formula & symmetry & case & method & remark & result & measured \\
\hline
GeI$_2$ & P6$_3$mc & constrained to the GeAt$_2$ lattice & HSE06 & - & conduction-band effective mass 0.31 m_0 & - \\
SrPbHf$_2$O$_6$ & P4/mmm & - & SevenNet-0 (machine-learned potential) & without LO-TO splitting & highest-frequency Γ mode without LO–TO splitting 760 cm-1 & - \\
Ca$_2$Hf$_2$ZrO$_8$ & C2/m & - & MACE-MPA-0 (machine-learned potential) & - & B$_0$ 114 GPa & - \\
C40 TaSi2 & P6422 & +1.5% biaxial strain in the (0001) plane, other dimensions held & r2SCAN & - & average nearest-neighbor distance ⟨d$_{NN}$⟩ 2.577 angstrom; shortest Ta nearest-neighbour distance 2.617 angstrom; maximum distance from Ta to its first-shell neighbors 2.877 angstrom & - \\
HfZrW4 & F-43m & - & r2SCAN & - & volume per atom 18.3 A^3/atom & - \\
BaTlO$_3$ & Pm$\bar{3}$m & - & r2SCAN & - & Poisson's ratio (Voigt–Reuss–Hill average) 0.288; isotropic aggregate V$_P$ 4.748 km/s; transverse sound velocity v$_t$ of the polycrystalline aggregate 2.592 km/s; Debye temperature derived from elastic moduli 342.7 K & - \\
Sc6CuGa2 & P-62m & - & MACE-MPA-0 (machine-learned potential) & - & formation enthalpy -0.36 eV atom⁻¹ & - \\
Ti2MnPt2CuMg2 & P-4m2 & - & MACE-MPA-0 (machine-learned potential) & - & VRH shear modulus G 41.51 GPa; Hill-averaged Young's modulus 111.9 GPa; elastic stiffness c11 207.2 GPa; elastic stiffness c12 47.30 GPa; elastic stiffness c13 112.5 GPa; elastic stiffness c33 142.8 GPa & - \\
InYTe$_2$ & P4/mmm & - & r2SCAN & - & volume per atom 30.4 A^3/atom & - \\
Cd2GeSiN4 & I-42m & - & HSE06 & - & calculated band-gap energy 1.68 eV & - \\
KP$_3$O$_8$ & C2/m & - & r2SCAN & - & harmonic average of the effective mass of holes over crystal directions 2.124 m_0; median photon energy of the optical transitions 14.21 eV & - \\
Zr$_5$Ru$_4$In & P4/mmm & +2.4% uniaxial strain parallel to [100] & mBEEF & - & volume per atom 18.3 A^3/atom & - \\
WV$_2$MoSe$_8$ & Cm & biaxially strained by -2.4% in the (100) plane & HSE06+D3(BJ) & - & calculated band-gap energy 0.00 eV & - \\
V$_4$CrRu$_3$ & P4/mmm & - & LDA (VWN) & - & N(E) within ~0.2 eV of E$_F$ 1.060 states/eV per atom & - \\
Pd$_5$Hg & P4/mmm & - & PET-OMAD-S (machine-learned potential) & - & elastic stiffness c44 76.58 GPa; Poisson's ratio (Voigt–Reuss–Hill average) 0.380; isotropic aggregate V$_P$ 4.215 km/s; transverse sound velocity v$_t$ of the polycrystalline aggregate 1.853 km/s; Debye temperature derived from elastic moduli 250.7 K & - \\
Ru$_3$Pt$_2$Ni & C2/m & - & r2SCAN & - & lattice parameter a 11.62 angstrom; lattice parameter b 2.700 angstrom; cell length c 5.360 angstrom; mass density 15.23 g/cc; average nearest-neighbor distance ⟨d$_{NN}$⟩ 2.615 angstrom; angle β between the conventional lattice vectors a and c 102.8 deg & - \\
SrFeN$_2$ & Cmce & +2.25% (100) biaxial strain, out-of-plane dimension fixed & mBEEF & - & N(E) within ~0.4 eV of E$_F$ 0.601 states/eV per atom & - \\
Ga$_2$AlTe$_4$ & C2 & - & WC & doubtful: it includes the strain energy of another functional's geometry & relative energy vs. I$\bar{4}$2m ordering 19.43 meV per atom & - \\
Mn2Hg3Se2Te3 & C2/m & - & r2SCAN & - & volume per atom 26.1 A^3/atom & - \\
L12 CrPt$_3$ & - & - & MN15-L & - & calculated band-gap energy 0.00 eV & - \\
Cd$_6$S$_2$SeTe$_3$ & C2/m & - & PET-OMat-S (machine-learned potential) & - & VRH shear modulus G 22.03 GPa; Hill-averaged Young's modulus 58.19 GPa; Poisson's ratio (Voigt–Reuss–Hill average) 0.321; isotropic aggregate V$_P$ 3.564 km/s; transverse sound velocity v$_t$ of the polycrystalline aggregate 1.831 km/s; Debye temperature derived from elastic moduli 208.0 K & - \\
BiO$_2$ & C2/c & biaxially strained by +1.5% in the (100) plane & MACE-MPA-0 (machine-learned potential) & - & volume per atom 16.4 A^3/atom & unstrained BiO2 (C2/c): volume = 13.98 Å³/atom (diffraction) \\
BaPbSnBiO6 & F-43m & - & MACE-MPA-0 (machine-learned potential) & without LO-TO splitting & highest-frequency Γ mode without LO–TO splitting 664 cm-1 & - \\
TaNO & C2/m & - & PBEsol & - & conduction-band effective mass 1.17 m_0 & - \\